DFT results

r2SCAN predicts that a H<sub>i</sub> center in CaNiAs<sub>2</sub> (Cmcm) has a binding energy for single-H insertion of -0.62 eV, a relaxation volume of one H interstitial of 5.6 Å^3 and a change in total magnetic moment of the cell on adding one H atom of 0.00 μB. r2SCAN gives HfV<sub>3</sub>WOs (R3m) a crystal density of 12.86 g/cm3, an E<sub>compound</sub> − E<sub>competing</sub> phases of 82 meV/atom, a cohesive energy (E<sub>coh</sub>) of 6.34 eV/atom and a density of states at the Fermi level of 0.64 per eV per atom. r2SCAN+rVV10 predicts that tin niobate (SnNb<sub>2</sub>O<sub>6</sub>) (R3) has an E<sub>ST</sub>(h⁺) of 0.55 eV and a hole polaron level depth (ε<sub>pol</sub> − E<sub>VBM</sub>) of 1.40 eV. r2SCAN+rVV10 predicts that rhombohedral bismuth (R-3m) has a net magnetization of 0.00 μB/atom. r2SCAN gives InPF6 (R-3) a shear modulus μ of 6 GPa and a Young's modulus of 16 GPa. r2SCAN+rVV10 gives tellurobismuthite (bismuth telluride) a net magnetization of 0.00 μB/atom. r2SCAN gives Nb3Cr3C (Fd-3m) a V/N of 13.6 Å^3/atom. r2SCAN+rVV10 predicts that La<sub>3</sub>InTe<sub>2</sub> (Cmcm) has a crystal density of 6.49 g/cm3, an E<sub>compound</sub> − E<sub>competing</sub> phases of 15 meV/atom, a cohesive energy (E<sub>coh</sub>) of 4.81 eV/atom and a density of states at the Fermi level of 0.70 per eV per atom. r2SCAN predicts that Ba<sub>2</sub>ScReO<sub>6</sub> (Fm-3m) has a net magnetization of 0.00 μB/atom. HSE06 gives pyrochlore lanthanum zirconate a V/N of 14.2 Å^3/atom. Measurements on it find a volume of 14.26 Å³/atom (diffraction). r2SCAN gives Ca<sub>3</sub>Cu<sub>2</sub> (R-3) a formation energy from the elements of -0.07 eV/atom. r2SCAN predicts that Ta<sub>2</sub>NbN<sub>3</sub> (P-62m) has a formation energy from the elements of -1.36 eV/atom. r2SCAN predicts that Mg<sub>12</sub>O<sub>11</sub> (P4/mmm) has a net magnetization of 0.00 μB/atom. r2SCAN+U+rVV10 predicts that CuAl2O4 (I41/amd) has a shear modulus μ of 95 GPa and a Young's modulus of 248 GPa. r2SCAN+rVV10 gives Na<sub>2</sub>HI (P4/nmm) a formation energy from the elements of -0.87 eV/atom. r2SCAN gives Co<sub>7</sub>Ge<sub>2</sub> (P2<sub>1</sub>/m) a shear modulus μ of 67 GPa and a Young's modulus of 179 GPa. HSE06 predicts that LiSr<sub>2</sub>OsO<sub>6</sub> (I4/m) has a calculated direct band gap of 0.29 eV. PBEsol predicts that a (102) slab of Ti<sub>5</sub>Ga<sub>2</sub> (P2<sub>1</sub>/m) has a work function Φ of 3.86 eV. HSE06 predicts that Cu<sub>3</sub>Nb<sub>2</sub>O<sub>8</sub> (P-1) has a calculated direct band gap of 3.32 eV. As measured, Cu3Nb2O8 (P-1) has a band gap of 2.5 eV (film, 145 nm, 295 K, UV-vis absorption edge). r2SCAN predicts that the (132) surface of Li4Ir3Al5 (Imm2) has a specific surface energy of 1.45 J/m2. r2SCAN predicts that FeNi<sub>7</sub>N (Pmma) has a formation energy from the elements of 0.03 eV/atom. r2SCAN predicts that PtRhO<sub>2</sub> (R-3m) has a net magnetization of 0.00 μB/atom. r2SCAN gives a (11-20) slab of MgNi<sub>2</sub>Ga<sub>2</sub> (P-3m1) (remark: on (11−20), nearest to Ni) a dissociative adsorption barrier of gas-phase H<sub>2</sub> (r2SCAN) of 0.09 eV. r2SCAN+rVV10 gives Li<sub>2</sub>GeSe<sub>2</sub>S (Cmc2<sub>1</sub>) a net magnetization of 0.00 μB/atom. r2SCAN predicts that Zn<sub>7</sub>Mo<sub>16</sub>TcO<sub>56</sub> (P1) has a V/N of 18.2 Å^3/atom. r2SCAN+rVV10 predicts that MgBe<sub>4</sub>Se<sub>2</sub>S<sub>3</sub> (Cmc2<sub>1</sub>) has an incompressibility of 82 GPa. r2SCAN gives Zr<sub>5</sub>Ge<sub>3</sub>Te (P2<sub>1</sub>/c) a formation energy from the elements of -0.93 eV/atom. HSE06 predicts that Sr<sub>6</sub>Hf<sub>4</sub>Ti<sub>5</sub>O<sub>24</sub> (Cm) has a calculated direct band gap of 3.90 eV and a calculated band gap in the presence of spin-orbit coupling of 3.60 eV. r2SCAN gives a (001) slab of Tl<sub>2</sub>Co<sub>5</sub>O<sub>10</sub> (P-1) a specific surface energy of 0.19 J/m2. r2SCAN gives a (110) slab of Ac<sub>3</sub>BeN<sub>3</sub> (P4/mmm) a work function Φ of 2.24 eV. HSE06 gives Li<sub>20</sub>Al<sub>4</sub>H<sub>7</sub>F<sub>25</sub> (R3) a calculated direct band gap of 6.96 eV. r2SCAN predicts that HfTi<sub>5</sub>C<sub>3</sub> (C2/m) has a crystal density of 6.11 g/cm3, an E<sub>compound</sub> − E<sub>competing</sub> phases of 55 meV/atom, a cohesive energy (E<sub>coh</sub>) of 6.55 eV/atom and a density of states at the Fermi level of 0.60 per eV per atom.